DFT results

GeBr (space group P-3m1)
functional: DFT-HSE06
calculated band gap: 0.89 eV

cesium zinc gold selenide CsZnAuSe₂ (space group Cmme)
functional: DFT-HSE06
calculated band gap: 2.68 eV

Cs3AuPb4 (space group Pmmn)
functional: DFT-HSE06
calculated least direct gap: 1.12 eV

cerium uranium oxide Ce₃U₂O₁₀ (space group R-3m)
functional: r2SCAN+U
formation energy: -3.74 eV/atom

titanium cobalt carbide Ti₄CoC₃ (space group P6₃/mmc), double counting: fixed, kelvin: 600
functional: PBEsol+DMFT at 600 K with a fixed double counting, paramagnetic
paramagnet's gap by DMFT: 0.0 eV
mass enhancement by DMFT: 1.5
electronic heat capacity coefficient γ by DMFT, per formula unit: 9.8 mJ/(mol K²)
paramagnet's largest lasting local moment along one axis by DMFT: 0.3 μB
largest instantaneous local moment along one axis by DMFT: 1.53 μB

potassium palladium arsenide K₂PdAs₂ (space group Cmcm)
functional: DFT-PBE
net magnetic moment: 0.00 μB/atom

MgIn₂Te₄ (magnesium indium telluride) (space group I-42m)
functional: DD-r2SCANH with spin-orbit coupling
calculated band gap: 1.51 eV

lithium manganese tungsten chloride LiMnWCl₆ (space group P312)
functional: r2SCAN with spin-orbit coupling in second variation
anisotropy constant K in r2SCAN: 2.40 MJ/m³
anisotropy energy per magnetic atom in r2SCAN: 1.592 meV
orbital moment of the most magnetic atom in r2SCAN: 0.001 μB

3R-zirconium(II) chloride
functional: diffusion Monte Carlo on cohesion (with LDA's fixed nodes)
cohesive energy by diffusion Monte Carlo: 4.83 eV per atom

barium rhodium antimonide BaRh₂Sb (space group P6₃/mmc)
functional: r2SCAN+rVV10
volume: 24.3 Å³/atom

cubic SrMn₇O₁₂
functional: DFT-r2SCAN
density: 5.45 g/cm³
energy above competing phases: -14 meV/atom
cohesive energy: 5.15 eV/atom
states at Fermi level: 0.13 per eV per atom

cubic copper(II) hexafluorozirconate (space group Fm-3m)
functional: DFT-r2SCAN
density: 3.44 g/cm³
energy above competing phases: 52 meV/atom
cohesive energy: 5.02 eV/atom

K2IrO4 (space group I4/mmm)
functional: DFT-r2SCAN
remark: the magnetic order is undecided
largest atomic moment: 0.76 μB
magnetisation: 0.27 T
size of the spin polarisation at Fermi level: 76 %
lead of parallel spins over the best other order: 0.0 meV per magnetic atom

yttrium bismuth iodide YBiI₆ (space group P312)
functional: r2SCAN+D4
volume: 43.9 Å³/atom

Zr2Pt3Zn (space group R-3m)
functional: DFT-r2SCAN
formation energy: -0.86 eV/atom

thallium hafnium iodide Tl₂HfI₆ (space group P-3)
functional: r2SCAN+rVV10
net magnetic moment: 0.00 μB/atom

Rb2TiBr4F2 (space group I4/mmm)
functional: r2SCAN+rVV10
formation energy: -2.30 eV/atom

potassium phosphide K₂P₃ (space group Fmmm)
functional: a fit to the RPA's screening (on r2SCAN's bands)
inverse range of the screening: 1.15 Å⁻¹

iron rhodium oxide FeRhO₃ (space group R-3)
functional: r2SCAN+U
net magnetic moment: 0.00 μB/atom

cesium gold antimonide Cs₂Au₂Sb (space group P-3m1)
functional: DFT-r2SCAN
net magnetic moment: 0.00 μB/atom

KNaS (space group P-43m)
functional: r2SCAN+rVV10
density: 1.88 g/cm³
cohesive energy: 2.94 eV/atom

sodium vanadium nitride NaVN₂ (space group I-42d)
functional: DFT-PBE
formation energy: -0.72 eV/atom

barium beryllium zinc silicide Ba₃BeZn₂Si₃ (space group P-62m)
functional: DFT-r2SCAN
density: 4.54 g/cm³
cohesive energy: 3.38 eV/atom
states at Fermi level: 0.235 per eV per atom

rubidium silver hafnium sulfide Rb₂Ag₂HfS₄ (space group C222)
functional: r2SCAN+rVV10
volume: 26.8 Å³/atom

ZnGaAlTe4 (space group I-4)
functional: r2SCAN+rVV10
density: 5.30 g/cm³
energy above competing phases: 8 meV/atom
cohesive energy: 3.13 eV/atom

cesium scandium bromide Cs₃ScBr₆ (space group Fm-3m)
functional: r2SCAN+rVV10
density: 3.65 g/cm³
energy above competing phases: 76 meV/atom
cohesive energy: 3.54 eV/atom

NaMnF4 (space group I41md)
functional: r2SCAN+U
volume: 13.1 Å³/atom
expt.: NaMnF4 (P21/c): volume = 12.78 Å³/atom (diffraction)

Li(NH₃)Br (space group Pmn2₁)
functional: r2SCAN+rVV10
density: 2.07 g/cm³
energy above competing phases: 8 meV/atom
cohesive energy: 3.34 eV/atom

Cu₃Ni₂SbO₆ (space group C2/m)
functional: DFT-r2SCAN
density: 6.27 g/cm³
energy above competing phases: -34 meV/atom
cohesive energy: 4.47 eV/atom

KLiSO₄ (potassium lithium sulphate) (space group P6₃)
functional: DFT-HSE06
net magnetic moment: 0.00 μB/atom

Ho₂NiMnO₆ double perovskite
functional: r2SCAN+U
remark: 4f moments left out
largest atomic moment: 2.70 μB
magnetisation: 0.54 T
lead of parallel spins over the best other order: 11 meV per magnetic atom

francium rubidium iodide FrRbI₂ (space group R-3m)
functional: r2SCAN+rVV10
net magnetic moment: 0.00 μB/atom